Computed values

Crystal; Symmetry; Case; Method; Result; lab value
Al₂PAs; P3m1; uniaxial strain ∥ [0001]: -3%; PET-MAD-S 1.6 (machine-learned potential); "strain energy Es 9.219 meV per atom; applied uniaxial stress (σ > 0 for tension) -4.576 GPa"; -
ZrPtS₄; P2/m; -0.75% (100) biaxial strain; rev-vdW-DF2; volume per atom 20.2 Å3/atom; -
AuIn; Cmmm; under 1.5 GPa pressure; DFT-PBEsol; calculated band gap Eg 0.00 eV; AuIn (phase not stated) at ambient pressure: band gap 0 eV (a metal, no gap)
NiAs-type MnSe; P63/mmc; +2% biaxial strain in the (0001) plane; PET-OMat-S (machine-learned potential); volume per atom 19.9 Å3/atom; unstrained MnSe (P63mc): volume 24.70 Å³/atom (diffraction)
BaCuF4; Cmc21; +1.5% biaxial strain in the (001) plane; DFT-PBE; net magnetization 0.17 μ_B/atom; -
LiBiHfZrO₆; I-4; -; SevenNet-l3i5 (machine-learned potential); volume per atom 13.5 Å3/atom; -
cubic Sc2O3; Ia-3; +2.25% shear strain between [001] and [110]; rigid-ion Morse (force field); "strain energy Es 1.907 meV per atom; shear stress component 2.252 GPa"; -
CdCuO₂; P4/nmm; -; r²SCAN+rVV10; "density 6.927 g/cm3; ⟨dNN⟩ 2.050 Å; a-axis lattice constant 3.944 Å; lattice parameter c 6.410 Å; mean Cu-site bond distance (CN = 4) 1.998 Å"; -
Ti₂NbCu₃; P3m1; under 15 GPa pressure; DFT-PBE; electronic density of states near the Fermi level (within about 0.2 eV) 0.947 states/eV per atom; -
wurtzite GaN; P63mc; +1.5% biaxial strain in the (11-20) plane; DFT-PBE; "strain energy Es 5.039 meV per atom; average of the two in-plane principal stresses (tension taken as positive) 5.413 GPa"; -
AuInTe2; P3m1; -; DFT (LDA); volume per atom 31.7 Å3/atom; -
Hf₃ZrN₄; Cmmm; +1% (001) biaxial strain; DFT-PBE; "electronic density of states near the Fermi level (within about 0.2 eV) 0.328 states/eV per atom; strain energy Es 3.645 meV per atom; average of the two in-plane principal stresses (tension taken as positive) 4.926 GPa"; -
BaCaTi₂O₆; Amm2; -; DFT-PBE; CBM effective mass 0.80 mₑ; -
GeSi3O8; Cmmm; +1.6% biaxial strain in the (001) plane, other dimensions held; DFT-PBEsol; static dielectric constant 13.1; -
Cd₄S₃Te; P3m1; -; PET-MAD-S 1.6 (machine-learned potential); lowest optical phonon frequency at Γ (imaginary shown as negative) 28.37 cm⁻¹; -
ScHf₅; P-62m; under 1 GPa pressure; PET-MAD-S 1.6 (machine-learned potential); volume per atom 22.4 Å3/atom; -